Compound, Symmetry, Case, Functional, V/N [Å^3/atom], lab value
beta-AgI, "P63mc, no. 186", -, DFT (PBEsol), 33.5, volume 34.03 Å³/atom (diffraction)
SrCaO2, P-6m2, -1% uniaxial strain along [1-100], rigid-ion Morse (force field), 15.3, -
rhombohedral Ga2TeS, "R-3m, no. 166", under biaxial strain of -1% in the (10-10) plane, DFT-LDA, 20.6, -
hexagonal ZrHfN2, "P-6m2, no. 187", -, SevenNet-l3i5 (machine-learned potential), 12.0, -